Calculated properties

Task: estimate the r²SCAN result for cubic Au1 Cd1 In1 (F-43m, no. 216).
Answer: E_f -0.27 eV/atom

Q: What does Boltzmann equation in r2SCAN+rVV10 give for Hg2Zn2TeSe3 (C2)?
A: The relative coherence contribution to the lattice thermal conductivity at 300 K (BTE, r2SCAN) is 12.69 %, the κ_L anisotropy (max/min) at 300 K from the r²SCAN phonon BTE is 1.16, the r2SCAN BTE phonon thermal conductivity κ_ph in the direction of poorest heat conduction at 300 K is 0.74 W m-1 K-1, the average relative linewidth ⟨Γ/ω⟩ at 300 K from the r2SCAN phonon Boltzmann equation is 5.08 % and the BTE-calculated mean phonon thermal conductivity κ_ph at 300 K using the r²SCAN functional is 0.81 W m-1 K-1.

Q: What does strained cells' levels (r2SCAN, without spin-orbit coupling) give for monoclinic ordered InSe0.75S0.25 (Cm, no. 8) (temperature: 600, bands: hse06, carriers: holes, doping: 19)?
A: The valence-band deformation potential is 2.6 eV.

Task: estimate the r2SCAN+rVV10 result for the (101) surface of Na13Cd2 (P-1).
Answer: work function φ 2.71 eV

Q: What does rev-vdW-DF2 give for orthorhombic Ag2 Hg1 I2 S1 (Cmc21, no. 36)?
A: The volume is 31.2 Å³ per atom.
Measurements on it find a volume of 30.60 Å³/atom (diffraction).

Task: estimate the derived from AMSET without the carriers' screening of phonons (r2SCAN's bands fitted to HSE06's, with spin-orbit coupling), and from the phonons' Boltzmann equation (r2SCAN) result for chalcopyrite lithium indium diselenide (I-42d, no. 122).
Answer: figure of merit zT at 600 K and optimal electron doping, with κ_l scaled from its 300 K value 0.057

Q: What does r²SCAN give for FeCo5Ga4 (P4/mmm)?
A: The mass per unit volume is 8.98 g cm⁻³, the signed distance to the hull of all other phases (positive above) is 14 meV atom⁻¹, the cohesive energy E_c is 4.17 eV/atom and the density of states at the Fermi energy is 0.26 per eV per atom.

Q: What does r²SCAN give for the (10-12) surface plane of hexagonal B1 Nb5 Si3 (P63/mcm, no. 193)?
A: The surface energy per unit area is 2.38 J/m².

Q: What does r²SCAN give for orthorhombic Bi1 O6 Sr2 V1 (Cmc21, no. 36)?
A: The magnetic moment is 0.00 Bohr magnetons per atom.

Q: What does r²SCAN give for tetragonal Fe1 Ni4 S4 (P4mm, no. 99)?
A: The E_f is -0.32 eV/atom.

Q: What does r²SCAN give for the (100) surface of Ag2InBS4 (I-4)?
A: The surface energy per unit area is 0.69 J/m².

Task: estimate the Boltzmann equation in the hybrid HSE06 result for NaCl-type barium polonide.
Answer: fractional contribution of the wave-like channel to κ_ph at T = 300 K (BTE, HSE06 force constants) 0.76 %, max-to-min anisotropy ratio of the phonon thermal conductivity at 300 K from HSE06 BTE calculations 1.00, smallest eigenvalue of the HSE06 κ_l tensor at 300 K 4.96 W m-1 K-1, average phonon linewidth-to-frequency ratio at 300 K from the Boltzmann transport equation with HSE06 1.24 % and direction-averaged lattice thermal conductivity κ_lat at 300 K from the HSE06 phonon BTE 4.96 W m-1 K-1